Si$_{2}$Te$_{3}$ (space group R-3m, No. 166) by vdW-DF-cx → volume per atom 25.5 Å3/atom
KCsI$_{2}$ (space group P4/nmm, No. 129) by r2SCAN+rVV10 → volume per atom 50.3 Å3/atom
TiSiAs (space group P4/nmm, No. 129) by r2SCAN → volume per atom 15.7 Å3/atom
Mg$_{3}$P$_{8}$Te$_{3}$ (space group P2$_{1}$/m, No. 11) by r2SCAN+rVV10 → volume per atom 27.1 Å3/atom
BaCu4Al4 (space group I4/mmm) by r2SCAN → volume per atom 17.2 Å3/atom
Zr$_{2}$Y$_{2}$N$_{3}$ (space group C2/m, No. 12) by r2SCAN → volume per atom 15.5 Å3/atom
InBi2 (space group P6/mmm) by r2SCAN+rVV10 → volume per atom 30.5 Å3/atom
rhombohedral PbCsF$_{3}$ by r2SCAN+rVV10 → volume per atom 21.4 Å3/atom [lab value: volume 21.84 Å³/atom (diffraction)]
epsilon-Bi$_{2}$O$_{3}$ (space group Pccn, No. 56) by r2SCAN → volume per atom 18.2 Å3/atom [lab value: volume 17.62 Å³/atom (293 K, diffraction)]
SnHgSe$_{3}$ (space group C222, No. 21) by r2SCAN+rVV10 → volume per atom 30.0 Å3/atom
Po3Se4 (space group P-1) by r2SCAN+rVV10 → volume per atom 30.2 Å3/atom
MgTi(PO4)2 (space group C2/m, no. 12) by r2SCAN → volume per atom 11.0 Å3/atom
Pt$_{2}$NiO$_{6}$ (space group C2/c, No. 15) by r2SCANh → volume per atom 12.3 Å3/atom
shcherbinaite (V$_{2}$O$_{5}$) by r2SCAN+U+rVV10 → volume per atom 12.3 Å3/atom [lab value: volume 12.91 Å³/atom (diffraction)]
Au$_{2}$SiO$_{3}$ (space group Cmcm, No. 63) by HSE06 → volume per atom 19.8 Å3/atom
ZnCdSbAs (space group P2$_{1}$2$_{1}$2$_{1}$, No. 19) by r2SCAN → volume per atom 26.2 Å3/atom
RuMoB$_{4}$ (space group Pmmn, No. 59) by r2SCAN → volume per atom 9.1 Å3/atom
Li6Mg3CrGe2O12 (space group Pm) by r2SCAN+U → volume per atom 10.8 Å3/atom
Mo$_{4}$Ta$_{8}$LiN$_{16}$ (space group P4/mmm, No. 123) by r2SCAN → volume per atom 10.6 Å3/atom
BeIr$_{2}$Ru$_{2}$Si$_{2}$ (space group Pnma, No. 62) by r2SCAN → volume per atom 12.4 Å3/atom
InTeSe (space group P21/c) by r2SCAN+rVV10 → volume per atom 30.7 Å3/atom
Zn$_{4}$SiAs$_{4}$ (space group P-43m, No. 215) by HSE06 → volume per atom 20.8 Å3/atom
In$_{4}$Sb$_{3}$ (space group R-3m, No. 166) by rev-vdW-DF2 → volume per atom 28.7 Å3/atom
SnCaTeSe (space group P4/nmm, No. 129) by r2SCAN+rVV10 → volume per atom 29.3 Å3/atom
TaScO$_{4}$ (space group I4$_{1}$md, No. 109) by r2SCAN → volume per atom 11.9 Å3/atom
CrSb$_{2}$ (space group C2/c, No. 15) by r2SCAN → volume per atom 25.5 Å3/atom [lab value: CrSb2 (Pnnm): volume 22.59 Å³/atom (diffraction)]
BeZnSi$_{2}$N$_{4}$ (space group Pc, No. 7) by HSE06 → volume per atom 9.3 Å3/atom
Pt2ZnH (space group I-4m2) by r2SCAN → volume per atom 11.9 Å3/atom
triclinic V$_{2}$CoO$_{6}$ by r2SCAN+U → volume per atom 11.1 Å3/atom [lab value: volume 11.04 Å³/atom (diffraction)]
Cu2GaAlTe4 (space group I-4) by r2SCAN+rVV10 → volume per atom 27.0 Å3/atom
InNb$_{6}$Zr$_{2}$ (space group I4/mmm, No. 139) by r2SCAN → volume per atom 19.5 Å3/atom
Sc$_{2}$AuCuS$_{4}$ (space group Pmc2$_{1}$, No. 26) by r2SCANh → volume per atom 19.7 Å3/atom